InGa2Al3N6 (P3m1) / HISS+SOC / calculated lowest direct bandgap: 3.493 eV
MgZn2O3 (I-4m2), at 8 GPa / PBEsol / calculated lowest direct bandgap: 1.495 eV; vs lab value: MgZn2O3 (alloy, P63mc): band gap = 3.99 eV (film, optical transmission)
monoclinic nitrogen dioxide (P2₁/c, no. 14), under 2 GPa / optB88-vdW / calculated lowest direct bandgap: 2.569 eV
AgNa₃O₂ (Ibam, no. 72) / rev-vdW-DF2 / calculated lowest direct bandgap: 1.383 eV
GeSe2 (C222), on the lattice of SiSe2 / HSE06+D3(BJ) (remark: doubtful) / calculated lowest direct bandgap: 1.058 eV; vs lab value: unstrained GeSe2 (P21/c): band gap = 2.74 eV (at an unstated temperature)
Ga₃BP₄ (R3m, no. 160), uniaxial strain ∥ [0001]: +2% / DD-r2SCANH / calculated lowest direct bandgap: 1.639 eV
In₈NP₇ (P4̄m2, no. 115) / HSE06 / calculated lowest direct bandgap: 0.706 eV
Zn₄SSeTe₂ (I4̄2m, no. 121) / r2SCAN+D3(BJ)-ATM / calculated lowest direct bandgap: 1.498 eV